Computed values

- Pb₃SnS₄ (space group No. 123), (110) biaxial strain, ε = +2.4%: PBE0 computed band-gap energy 1.0 eV
- HfTaSe4, sheet, -1.5% biaxial strain in its plane: DFT-PBE computed band-gap energy 0.0 eV
- NbW₃S₂Se₆ (space group No. 8), (001) biaxial strain, ε = +1.6%: optB86b-vdW computed band-gap energy 0.0 eV
- Ga3AlN4 (space group Cm): HSE06@PBE computed band-gap energy 3.5 eV; vs experiment: Al0.25Ga0.75N (alloy, amorphous): optical gap 4.1 eV (film, from transmission cutoff near 300 nm, UV-visible transmission)
- HfZr3O8 (space group P-4m2), -3% uniaxial strain along [001], other dimensions held: DFT-r2SCAN computed band-gap energy 4.4 eV
- Ca3SnI8 (space group P3m1), +1% biaxial strain in the (0001) plane: HSE06@PBE computed band-gap energy 2.7 eV
- Ta₃S₄ (space group No. 12): DFT-r2SCAN computed band-gap energy 0.0 eV
- MnFe₂Co (space group No. 47): DFT-PBE (remark: doubtful) computed band-gap energy 0.0 eV
- AlBNAs (space group Pmm2), at 8 GPa: DFT-PBEsol computed band-gap energy 0.0 eV
- Pb₃S₂Se (space group No. 164), (0001) plane strained biaxially by +1.6%, remaining dimensions unchanged: DFT-PBE computed band-gap energy 0.2 eV
- YbMn₂Sb₂ (space group No. 164), (0001) plane strained biaxially by -3%, remaining dimensions unchanged: DFT-PBE computed band-gap energy 0.0 eV; vs experiment: unstrained YbMn2Sb2 (P-3m1): band gap 0.4 eV (single crystal, thermal activation of resistance)
- V7WCN5 (space group Amm2), +1.8% shear strain between [100] and [010]: DFT-PBE computed band-gap energy 0.0 eV
- Cu₄NH (space group No. 215), (001) plane strained biaxially by +2.4%, remaining dimensions unchanged: DFT-PBEsol computed band-gap energy 0.0 eV
- AuBi (space group No. 156), in the AuIn lattice: DFT (LDA) computed band-gap energy 0.0 eV
- GaAs, in the AlAs lattice: PBE0@PBE computed band-gap energy 1.6 eV; vs experiment: unstrained GaAs (cubic, F-43m): band gap 1.42 eV (direct)
- wurtzite MgTe (space group P63mc), -1.5% biaxial strain in the (0001) plane: GW (G0W0 from PBE) computed band-gap energy 3.7 eV; vs experiment: unstrained MgTe (β, wurtzite, P63mc): band gap 3.49 eV (direct)